First-principles data

According to PET-OMat-S (machine-learned potential), orthorhombic ordered Cd0.5Hg0.25Zn0.25S (#25) has an atomic volume of 25 A^3/atom.
At the PET-OMAD-S+D3(BJ) (machine-learned potential) level, Cs2TlCl3 (Immm) (+1.5% biaxial strain in the (001) plane) shows an atomic volume of 36 A^3/atom.
According to PET-OMat-S (machine-learned potential), BaHfAs2 (R-3m) has an atomic volume of 27 A^3/atom.
At the PET-OMAD-S (machine-learned potential) level, tetragonal GaCuSiSe4 (#82) shows an atomic volume of 23 A^3/atom.
According to HSE12s, hexagonal Cu3Ni2Al (#191) has an atomic volume of 13 A^3/atom.
According to GGA-PBEsol, tetragonal TaCuAg2Te4 (#111) (at 3 GPa) has an atomic volume of 27 A^3/atom.
At the GAM level, tetragonal In2AuAgS4 (#82) shows an atomic volume of 26 A^3/atom.
At the HSE level, CuAu-I-type PdMn (-2.25% uniaxial strain along [110]) shows an atomic volume of 15 A^3/atom. When unstrained PdMn (P4/mmm) is measured, the volume is 14.84 Å³/atom (diffraction).
According to r2SCAN+rVV10, trigonal ordered Cd1.5Hg0.5BeTe3 (#156) has an atomic volume of 30 A^3/atom.
According to r²SCAN, monoclinic In2ScCu3O6 (#12) has an atomic volume of 13 A^3/atom.
According to HSE, Cu6AlGe (P-6m2) has an atomic volume of 13 A^3/atom.
According to r2SCAN+rVV10, monoclinic W3Te5Se (#8) has an atomic volume of 25 A^3/atom.
At the GGA-PBEsol level, trigonal V5HfC3N3 (#156) shows an atomic volume of 9 A^3/atom.
According to PET-OMat-S (machine-learned potential), KCuC2 (P42/mmc) has an atomic volume of 23 A^3/atom. In experiments on it, the volume is 22.92 Å³/atom (diffraction).
According to HSE, B1-MoN (Fm-3m) has an atomic volume of 10 A^3/atom. When MoN (P63mc) is measured, the volume is 10.01 Å³/atom (diffraction).
At the MS1 level, orthorhombic Ti2Mg2SrO7 (#44) (at 4 GPa) shows an atomic volume of 11 A^3/atom.
At the GGA-PBEsol level, tetragonal SnZnAg2Te4 (#121) shows an atomic volume of 31 A^3/atom.
According to BLYP, monoclinic ordered In0.6Ga0.2Al0.2P (#8) has an atomic volume of 25 A^3/atom.
According to r2SCAN+D3(BJ), monoclinic VOCl2Br (#12) has an atomic volume of 21 A^3/atom.
According to EAM (force field), orthorhombic Al2AgCuCo4 (#65) (+1.5% biaxial strain in the (001) plane) has an atomic volume of 14 A^3/atom.
According to optPBE-vdW, CsCl-type KH (#221) (-2.4% biaxial strain in the (001) plane) has an atomic volume of 19 A^3/atom. As measured, unstrained KH (Fm-3m) has a volume of 23.15 Å³/atom (diffraction).
At the r²SCAN level, hexagonal VZrP (#189) (remark: doubtful) shows an atomic volume of 16 A^3/atom. Experiment gives VZrP (Pnma) a volume of 15.39 Å³/atom (diffraction).
At the HISS level, VO2F (Imma) shows an atomic volume of 12 A^3/atom.
At the DFT-LDA level, HP1-SiS2 (#14) shows an atomic volume of 22 A^3/atom. Measurements on SiS2 (I-42d) find a volume of 21.34 Å³/atom (diffraction).